Calculated properties

Formula; Space group; System; Method; Remark; Result; observed
B2 W0.5Mo0.5; -; -; AM05; -; V/N 15.5 Å3/atom; -
rhombohedral ordered In0.5Ga0.5P0.5As0.5; R3m, #160; -; PET-OMAD-S (machine-learned potential); -; "elastic constant C44 27.65 GPa; VRH Poisson's ratio 0.277; calculated Vickers hardness (empirical relation) 4.965 GPa; polycrystalline longitudinal sound velocity 4.616 km/s; polycrystalline transverse sound velocity 2.562 km/s; elastic Debye temperature θD 294.3 K"; -
cubic AlAs; -; (111) in-plane biaxial strain of +1%; PET-MAD-S 1.6+D3(BJ) (machine-learned potential); -; V/N 22.9 Å3/atom; unstrained AlAs (F-43m): volume = 22.67 Å³/atom (diffraction)
tetragonal MoTi2N3; I4/mmm, #139; -; PET-OMAD-S (machine-learned potential); -; "polycrystalline shear modulus in the Voigt-Reuss-Hill approximation 119.5 GPa; VRH-averaged elastic modulus E 312.9 GPa; elastic constant C11 439.9 GPa; elastic constant C12 289.4 GPa; elastic constant C13 115.7 GPa; elastic constant C33 544.6 GPa"; -
Na; P63/mmc; -; r2SCAN+D3(BJ); -; "density of states N(E) averaged over approximately EF ± 0.2 eV 0.446 states/eV per atom; Fermi-surface average of vF 10.99 10⁵ m/s"; -
tetragonal TiRuAgCu; I-4m2, #119; -; RPBE; doubtful; density of states N(E) averaged over approximately EF ± 0.2 eV 0.435 states/eV per atom; -
orthorhombic PtRu3; Pmmm, #47; -; PBEsol; -; "λ 0.573; mean free path of electrons at room temperature 5.005 nm"; -
TaNbC; P3m1; -; PET-OMAD-S (machine-learned potential); without LO-TO splitting; ω_max(Γ) 647 cm-1; -
alpha-GeTe; -; -; MACE-MPA-0 (machine-learned potential); -; V/N 28.6 Å3/atom; GeTe (Fm-3m): volume = 27.16 Å³/atom (diffraction)
hexagonal BN; P-6m2, #187; (0001) in-plane biaxial strain of -3%; rev-vdW-DF2; -; "ΔE vs. the undeformed cell 58.24 meV per atom; half-trace of the in-plane stress tensor (compression negative) -37.52 GPa"; -
trigonal PdAgSn2; P-3m1, #164; -; r²SCAN; -; calculated bandgap 0.00 eV; -
rhombohedral NaSbN2; R-3m, #166; -; PET-OMat-S+D3(BJ) (machine-learned potential); -; V/N 12.4 Å3/atom; -
D022 VAl3; -; (001) biaxial strain, ε∥ = +3%, ε⊥ = 0; r²SCAN; -; "Fermi-surface average of vF 2.173 10⁵ m/s; ΔE vs. the undeformed cell 26.01 meV per atom; half-trace of the in-plane stress tensor (compression negative) 8.950 GPa"; -
Zn2SSe; P3m1; +1.6% biaxial strain in the (0001) plane, other dimensions held; PBE; -; calculated smallest direct gap 1.327 eV; -
Cu3Ga2; R-3m; -; PBEsol; -; "density of states N(E) averaged over approximately EF ± 0.2 eV 0.239 states/eV per atom; direction-averaged Drude plasma frequency 7.415 eV; basal-plane Drude plasma energy ħω_p 7.831 eV; ħω_p,c 6.504 eV; ⟨ρλ⟩ (orientational average) 10.51 10⁻¹⁶ Ω m²; in-plane ρ0 × λ (⊥ c) 9.378 10⁻¹⁶ Ω m²"; -
NaCl-type SnSb; -; -; PBE+rVV10L; -; "density of states N(E) averaged over approximately EF ± 0.2 eV 0.460 states/eV per atom; Fermi-surface average of vF 13.29 10⁵ m/s; polycrystalline shear modulus in the Voigt-Reuss-Hill approximation 26.40 GPa; VRH-averaged elastic modulus E 68.35 GPa; elastic constant C11 132.0 GPa; elastic constant C12 17.19 GPa"; -